| Formula | Space group | System | Theory | Remark | Result | experimental value |
|---|---|---|---|---|---|---|
| In3 N4 Sc1 | No. 6 | - | HSE06 | - | calculated energy gap 1.69 eV | - |
| CdInAlTe4 | - | sheet | PBE+D3(BJ) | doubtful: it includes the strain energy of another functional's geometry | E_f -0.21 eV per atom | - |
| boron carbide (B13C2) | - | -0.75% biaxial strain in the (10-10) plane | r²SCAN | - | calculated energy gap 0.00 eV | - |
| Mg1 Pb2 S1 Se2 | No. 71 | +1% biaxial strain in the (010) plane | PBEsol | - | atomic volume 25.5 Å³/atom | - |
| Cu3 Li1 | No. 139 | -0.5% biaxial strain in the (110) plane | PET-MAD-S 1.6 (machine-learned potential) | - | atomic volume 11.5 Å³/atom | - |
| Br3 Cu1 P1 Rb4 | No. 187 | at 0.5 GPa | MACE-MPA-0 (machine-learned potential) | - | atomic volume 41.0 Å³/atom | - |
| O8 Si1 Sn3 | No. 148 | +0.5% biaxial strain in the (0001) plane | PBEsol | - | average electron effective mass 0.17 m_e | - |
| Bi1 Cl3 | - | nanosheet, on the lattice of YCl3 | LDA | - | electron affinity 4.44 eV | - |
| Ni2MnIn | Fm-3m | -1.6% biaxial strain in the (001) plane | PBEsol | - | net spin moment 1.06 Bohr magnetons per atom | unstrained Ni2MnIn (Fm-3m): saturation moment per atom = 1.1 μB (powder, ground-state spontaneous magnetisation) |
| As6 B1 In1 Sc4 | No. 156 | - | PBEsol | - | calculated energy gap 0.30 eV | - |
| Ge1 O4 Si1 | No. 9 | -2.4% biaxial strain in the (001) plane, other dimensions held | PET-MAD-S 1.6 (machine-learned potential) | - | strain energy 4.117 meV/atom; direction-averaged in-plane stress σip (positive for tension) -1.820 GPa | - |
| Cu2 Ni1 | No. 71 | - | rSCAN | doubtful: it includes the strain energy of another functional's geometry | E_f 0.04 eV per atom | - |
| rock salt ScSe | - | - | SCAN | - | density of electronic states g(E) within roughly 0.2 eV on either side of the Fermi level 0.610 states/eV per atom; mean Fermi velocity ⟨vF⟩ 6.594 10⁵ m/s | - |
| Ge1 P8 Si5 | No. 9 | - | PBE | - | calculated min. direct gap 0.567 eV | - |
| LiNi2FeO4 | P-421m | - | PBE+U | - | net spin moment 0.00 Bohr magnetons per atom | - |
| Mo3 S8 W1 | No. 44 | +5.4% shear strain between [100] and [001] | PET-OMat-S+D3(BJ) (machine-learned potential) | - | strain energy 13.01 meV/atom; shearing stress 4.430 GPa | - |